First-principles data

At the r²SCAN level, triclinic Ca4AsP11 (space group P1) (+2% biaxial strain in the (100) plane) shows a V/N of 23 Å^3/atom.
According to HISS, monoclinic Ga3InN3As (space group Cm) (+2% biaxial strain in the (010) plane) has a V/N of 15 Å^3/atom.
At the HSE06 level, PtSi (space group C2/m) shows a V/N of 16 Å^3/atom. When PtSi (Pnma) is measured, the volume is 14.95 Å³/atom (diffraction).
At the optB86b-vdW level, SrCaSb2O4Cl2 (space group Amm2) shows a V/N of 18 Å^3/atom.
According to MACE-MPA-0 (machine-learned potential), tetragonal Cd4S3Se (space group I4/mmm) (+1% uniaxial strain along [100]) has a V/N of 22 Å^3/atom.
At the OFR2 level, LiAg3 (space group Pm-3m) shows a V/N of 16 Å^3/atom.
At the N12 level, orthorhombic Al2PtRh (space group Cmmm) shows a V/N of 14 Å^3/atom.
At the PBEsol level, GaAlPN (space group P-4m2) shows a V/N of 15 Å^3/atom.